| Formula | Space group | System | measured | Functional | Result |
|---|---|---|---|---|---|
| Y2FeZnC | P4/mmm, No. 123 | +2.4% [110] uniaxial strain | - | r²SCAN | a 4.985 angstrom; lattice constant c 3.630 angstrom; ρ_calc 5.728 g/cm3; nearest-neighbor distance averaged over all atoms 2.340 angstrom; shortest Fe–neighbor distance in the first coordination shell 1.815 angstrom; longest Fe–X distance (X = first-shell neighbor) 1.815 angstrom |
| Ba4ZnCd | Cmmm, No. 65 | -4.5% (001) biaxial strain | - | r²SCAN | a 5.706 angstrom; b-axis lattice constant 14.69 angstrom; lattice constant c 6.118 angstrom; ρ_calc 4.708 g/cm3; nearest-neighbor distance averaged over all atoms 3.431 angstrom; shortest Ba–neighbor distance in the first coordination shell 3.421 angstrom |
| Sr2Sb2O2S3 | C2/m, No. 12 | +1.2% (001) biaxial strain | - | r²SCAN | a 13.16 angstrom; b-axis lattice constant 3.952 angstrom; lattice constant c 9.488 angstrom; ρ_calc 4.507 g/cm3; nearest-neighbor distance averaged over all atoms 2.334 angstrom; shortest S–neighbor distance in the first coordination shell 2.718 angstrom |
| Ba2NH | P-3m1, No. 164 | - | - | r²SCAN | a 3.913 angstrom; lattice constant c 6.933 angstrom; ρ_calc 5.232 g/cm3; nearest-neighbor distance averaged over all atoms 2.790 angstrom |
| Al3PAs2 | P6_3mc, No. 186 | - | - | r²SCAN | a 3.956 angstrom; lattice constant c 19.52 angstrom; ρ_calc 3.285 g/cm3; nearest-neighbor distance averaged over all atoms 2.413 angstrom; shortest As–neighbor distance in the first coordination shell 2.437 angstrom; longest As–X distance (X = first-shell neighbor) 2.465 angstrom |
| ε-Cu3Sn | Pmmn, No. 59 | -1.2% (010) biaxial strain | Cu3Sn (Pmmn): a = 4.32, b = 5.49, c = 4.74 Å (diffraction, on the paper's own axes); unstrained Cu3Sn (orthorhombic Cu3Ti type, Pmmn): density 8.9 g/cm³ | r²SCAN | a 4.229 angstrom; b-axis lattice constant 5.560 angstrom; lattice constant c 4.731 angstrom; ρ_calc 9.235 g/cm3; nearest-neighbor distance averaged over all atoms 2.604 angstrom; shortest Sn–neighbor distance in the first coordination shell 2.687 angstrom |
| AlB5N6 | P3m1, No. 156 | at 5 gigapascals | - | r²SCAN | a 2.631 angstrom; lattice constant c 13.09 angstrom; ρ_calc 3.492 g/cm3; nearest-neighbor distance averaged over all atoms 1.569 angstrom; shortest B–neighbor distance in the first coordination shell 1.523 angstrom; longest B–X distance (X = first-shell neighbor) 1.610 angstrom |
| Ag2CdGeSe2Te2 | C2, No. 5 | +0.5% [010] uniaxial strain | - | r²SCAN | a 13.74 angstrom; b-axis lattice constant 6.163 angstrom; lattice constant c 6.094 angstrom; ρ_calc 5.788 g/cm3; nearest-neighbor distance averaged over all atoms 2.549 angstrom; shortest Te–neighbor distance in the first coordination shell 2.617 angstrom |
| γ''-NbNi3 | - | +0.5% [110] uniaxial strain | unstrained NbNi3 (γ'' (body-centred tetragonal), I4/mmm): a = 3.624, c = 7.406 Å | r²SCAN | a 3.614 angstrom; lattice constant c 7.399 angstrom; ρ_calc 9.246 g/cm3; nearest-neighbor distance averaged over all atoms 2.548 angstrom; shortest Ni–neighbor distance in the first coordination shell 2.548 angstrom; longest Ni–X distance (X = first-shell neighbor) 2.586 angstrom |
| Mg2YBiO6 | R3, No. 146 | - | - | r²SCAN | a 5.405 angstrom; lattice constant c 14.45 angstrom; ρ_calc 6.027 g/cm3; nearest-neighbor distance averaged over all atoms 2.071 angstrom |
| stannite-type Cu2ZnGeS4 | - | -1.5% (001) biaxial strain | unstrained Cu2ZnGeS4 (stannite, I-42m): a = 5.342, c = 10.513 Å (300 K), density 4.354 g/cm³ (300 K, X-ray) | HSE | a 5.228 angstrom; lattice constant c 10.92 angstrom; ρ_calc 4.377 g/cm3; nearest-neighbor distance averaged over all atoms 2.268 angstrom; shortest S–neighbor distance in the first coordination shell 2.237 angstrom; longest S–X distance (X = first-shell neighbor) 2.350 angstrom |
| Na2CN2 | C2/m, No. 12 | - | - | HSE | a 5.016 angstrom; b-axis lattice constant 4.988 angstrom; lattice constant c 5.627 angstrom; ρ_calc 2.175 g/cm3; nearest-neighbor distance averaged over all atoms 1.701 angstrom; β angle of the conventional unit cell 111.1 degrees |
| Ga5AlP2As4 | R3, No. 146 | +2.4% [1-100] uniaxial strain | - | HSE | a 6.962 angstrom; lattice constant c 19.48 angstrom; ρ_calc 4.562 g/cm3; nearest-neighbor distance averaged over all atoms 2.413 angstrom; shortest P–neighbor distance in the first coordination shell 2.388 angstrom; longest P–X distance (X = first-shell neighbor) 2.414 angstrom |
| Ca3GeO | Imma, No. 74 | - | a = 6.69, b = 9.45, c = 6.69 Å (powder X-ray diffraction, on the paper's own axes) | r²SCAN | a 6.647 angstrom; b-axis lattice constant 9.404 angstrom; lattice constant c 6.672 angstrom; ρ_calc 3.327 g/cm3; nearest-neighbor distance averaged over all atoms 2.506 angstrom; mean nearest-neighbour (NN) distance of calcium for a coordination number of 2 2.363 angstrom |
| CuHf2Sb3 | P-4m2, No. 115 | - | a = 3.922, c = 8.595 Å (diffraction) | r²SCAN | a 3.905 angstrom; lattice constant c 8.543 angstrom; ρ_calc 10.02 g/cm3; nearest-neighbor distance averaged over all atoms 2.870 angstrom |
| AgLi2LaP2 | P-3m1, No. 164 | -1.5% [0001] uniaxial strain | - | HSE | a 4.283 angstrom; lattice constant c 6.775 angstrom; ρ_calc 4.976 g/cm3; nearest-neighbor distance averaged over all atoms 2.658 angstrom; shortest P–neighbor distance in the first coordination shell 2.570 angstrom; longest P–X distance (X = first-shell neighbor) 3.020 angstrom |
| GaAl3AsSb3 | P3m1 | +1.2% uniaxial strain along [0001] | - | r²SCAN | a 4.263 angstrom; lattice constant c 14.25 angstrom; ρ_calc 4.376 g/cm3; nearest-neighbor distance averaged over all atoms 2.599 angstrom; shortest Al–neighbor distance in the first coordination shell 2.492 angstrom; longest Al–X distance (X = first-shell neighbor) 2.696 angstrom |
| beta′-MoO3 | - | +1% (001) biaxial strain | MoO3 (P21/c): a = 7.425 Å (neutron powder diffraction, on the paper's own axes); unstrained MoO3 (Pnma): density 4.632 g/cm³ | GGA-PBEsol | a 7.330 angstrom; b-axis lattice constant 7.724 angstrom; lattice constant c 10.74 angstrom; ρ_calc 4.300 g/cm3; nearest-neighbor distance averaged over all atoms 1.769 angstrom; shortest Mo–neighbor distance in the first coordination shell 1.733 angstrom |
| BaMgIn3 | I-4m2 | - | - | r²SCAN | a 4.838 angstrom; lattice constant c 12.61 angstrom; ρ_calc 5.695 g/cm3; nearest-neighbor distance averaged over all atoms 3.078 angstrom; shortest Ba–neighbor distance in the first coordination shell 3.711 angstrom; longest Ba–X distance (X = first-shell neighbor) 3.973 angstrom |
| TiPtSSe3 | Pm, No. 6 | - | - | r²SCAN+D3(BJ) | a 5.887 angstrom; b-axis lattice constant 3.583 angstrom; lattice constant c 5.955 angstrom; ρ_calc 6.768 g/cm3; nearest-neighbor distance averaged over all atoms 2.423 angstrom; β angle of the conventional unit cell 90.43 degrees |
| Mg3BN3 | P63/mmc | - | a = 3.545, c = 16.035 Å (diffraction), density 2.4 g/cm³ (hexagonal, Mg3BN3(I), low-pressure phase, calculated from lattice parameters) | HSE | a 3.530 angstrom; lattice constant c 16.03 angstrom; ρ_calc 2.414 g/cm3; nearest-neighbor distance averaged over all atoms 1.737 angstrom; shortest B–neighbor distance in the first coordination shell 1.337 angstrom; longest B–X distance (X = first-shell neighbor) 1.337 angstrom |
| P2Se | P21/m | - | - | r²SCAN+D3(BJ) | a 5.284 angstrom; b-axis lattice constant 3.376 angstrom; lattice constant c 7.435 angstrom; ρ_calc 3.706 g/cm3; nearest-neighbor distance averaged over all atoms 2.269 angstrom; β angle of the conventional unit cell 107.8 degrees |
| Be2Zn2TeS3 | Cm, No. 8 | - | - | r²SCAN | a 12.32 angstrom; b-axis lattice constant 3.773 angstrom; lattice constant c 6.562 angstrom; ρ_calc 4.110 g/cm3; nearest-neighbor distance averaged over all atoms 2.208 angstrom; β angle of the conventional unit cell 99.25 degrees |
| PtN2O2 | R-3m, No. 166 | +4.5% (0001) biaxial strain | - | HSE06+D3 | a 3.262 angstrom; ρ_calc 5.809 g/cm3; nearest-neighbor distance averaged over all atoms 1.676 angstrom; shortest Pt–neighbor distance in the first coordination shell 2.058 angstrom; longest Pt–X distance (X = first-shell neighbor) 2.058 angstrom; out-of-plane strain ε⊥ for the (0001) orientation -3.096 % |
| Au2SnSb2 | R-3m, No. 166 | - | - | r²SCAN | a 4.149 angstrom; lattice constant c 24.23 angstrom; ρ_calc 10.43 g/cm3; nearest-neighbor distance averaged over all atoms 2.849 angstrom |
| Ag3Au5 | Amm2, No. 38 | - | - | r²SCAN | a 4.830 angstrom; b-axis lattice constant 5.714 angstrom; lattice constant c 10.12 angstrom; ρ_calc 15.55 g/cm3; nearest-neighbor distance averaged over all atoms 2.854 angstrom |
| Sn7Ge4Si | P3m1 | +0.8% biaxial strain in the (0001) plane | - | r²SCAN | a 4.408 angstrom; lattice constant c 21.43 angstrom; ρ_calc 5.293 g/cm3; nearest-neighbor distance averaged over all atoms 2.665 angstrom; shortest Sn–neighbor distance in the first coordination shell 2.615 angstrom; longest Sn–X distance (X = first-shell neighbor) 2.814 angstrom |
| Cd5SSeTe3 | R3m, No. 160 | +1.6% [0001] uniaxial strain | - | HSE | a 4.464 angstrom; lattice constant c 55.93 angstrom; ρ_calc 5.450 g/cm3; nearest-neighbor distance averaged over all atoms 2.705 angstrom; shortest Se–neighbor distance in the first coordination shell 2.669 angstrom; longest Se–X distance (X = first-shell neighbor) 2.712 angstrom |
| FeB-type TiSi | - | -1% (001) biaxial strain | TiSi (Pnma): a = 6.55, b = 3.64, c = 4.99 Å (published cell of synthetic TiSi, on the paper's own axes); unstrained TiSi (orthorhombic, Pnma): density 4.34 g/cm³ (printed as specific gravity) | r²SCAN | a 6.441 angstrom; b-axis lattice constant 3.597 angstrom; lattice constant c 5.013 angstrom; ρ_calc 4.343 g/cm3; nearest-neighbor distance averaged over all atoms 2.466 angstrom; shortest Ti–neighbor distance in the first coordination shell 2.554 angstrom |
| Ga2Te5 | I4/m | - | a = 7.913, c = 6.848 Å (X-ray diffraction), density 5.85 g/cm³ (tetragonal, single crystal, directly measured density) | r²SCAN | a 8.143 angstrom; lattice constant c 6.918 angstrom; ρ_calc 5.630 g/cm3; nearest-neighbor distance averaged over all atoms 2.707 angstrom; mean nearest-neighbour (NN) distance of gallium for a coordination number of 4 2.652 angstrom |
| HfTiPd2Cu2Al2 | P-4m2 | - | - | r²SCAN | a 4.364 angstrom; lattice constant c 6.249 angstrom; ρ_calc 8.652 g/cm3; nearest-neighbor distance averaged over all atoms 2.659 angstrom |
| B4N3P | Cm, No. 8 | -0.5% (001) biaxial strain | - | r²SCAN | a 9.044 angstrom; b-axis lattice constant 2.715 angstrom; lattice constant c 4.787 angstrom; ρ_calc 3.337 g/cm3; nearest-neighbor distance averaged over all atoms 1.618 angstrom; shortest N–neighbor distance in the first coordination shell 1.558 angstrom |